DFT results

rMGGAC run on KHBr₂ (P6₃/mmc) finished: harmonic mean of the directional hole effective masses = 1.674 mₑ
GAM run on ScAu₄Sn (F-43m) finished: E_f = -0.15 eV atom⁻¹
DFT (PBEsol) run on Al₆As₅Sb (P3m1), -3% biaxial strain in the (0001) plane (remark: without LO-TO splitting) finished: highest Γ-point phonon frequency = 388 1/cm
WC run on IrGa (P63/mmc) finished: average volume per atom = 15.8 Å^3/atom [experiment: IrGa (Pm-3m): volume = 13.55 Å³/atom (diffraction)]
DFT (LDA) run on Si₇C (Amm2), -1% biaxial strain in the (010) plane finished: computed band gap = 0.00 eV
DFT (r2SCAN) run on Zn₂GeSiN₄ (Pm) (remark: doubtful) finished: harmonic mean of the directional hole effective masses = 1.144 mₑ
DFT (r2SCAN) run on SrBi₂O₆ (P-31m) finished: unit cell dimension a = 5.571 angstrom, lattice parameter c = 5.366 angstrom, D_calc = 6.925 g/cc, mean NN distance = 2.163 angstrom, average bond length from Bi to its 6 closest atoms = 2.113 angstrom [experiment: a = 5.541, c = 5.34 Å (diffraction)]
HISS run on Zr₂N (P4₂/mnm) finished: average volume per atom = 15.9 Å^3/atom
MACE-MPA-0 (machine-learned potential) run on BaSnHgO2Cl2 (Cm) finished: lowest ω_opt(Γ) (< 0 if imaginary) = 48.59 1/cm
DFT (PBEsol) run on ScIn₂N₃ (P-3m1), -2.25% biaxial strain in the (0001) plane finished: average volume per atom = 11.6 Å^3/atom
EAM (force field) run on hcp Fe (P63/mmc), -1.5% biaxial strain in the (11-20) plane finished: strain energy per atom = 1.496 meV atom⁻¹, average in-plane stress (tensile positive) = -1.274 GPa
DFT (PBEsol) run on Cs₂KWF₆ (Fm-3m) finished: average volume per atom = 19.1 Å^3/atom
hybrid DFT (HSE06) run on Mg₄LaY (F-43m), -1.5% biaxial strain in the (110) plane finished: electronic density of states near the Fermi level (within about 0.2 eV) = 0.753 states/eV per atom, strain energy per atom = 3.247 meV atom⁻¹, average in-plane stress (tensile positive) = -1.281 GPa
DFT (LDA) run on SrMg₂SbBi (P3m1) finished: average volume per atom = 29.4 Å^3/atom
DFT (r2SCAN) run on SrZnGa (Imm2) finished: electron-phonon resistivity at 300 K = 47.7 μΩ cm
DFT (LDA) run on LiSrSb (P4/nmm) finished: lowest ω_opt(Γ) (< 0 if imaginary) = 75.64 1/cm